Computed values

Q: What does MACE-MPA-0 (machine-learned potential) give for GdCo$_2$Si$_2$ (I4/mmm) (+1.2% uniaxial strain along [001])?
A: The average volume per atom is 15.0 Å³ per atom.

Q: What does HSE06@PBE give for ordered Mg$_{0.5}$Zn$_{0.5}$O (Pmc2$_1$) (+1.5% shear strain between [001] and [100])?
A: The computed lowest direct band-gap energy E$_{dir}$ is 3.860 eV.
Experiment gives Mg0.5Zn0.5O (alloy, P63mc) a band gap of 4.5 eV (film).

Q: What does LDA give for GeSi$_2$ (Imm2)?
A: The average volume per atom is 20.5 Å³ per atom.

Task: estimate the PBE result for IrZr (Pm$\bar{3}$m).
Answer: ΔE$_f$ -0.78 eV per atom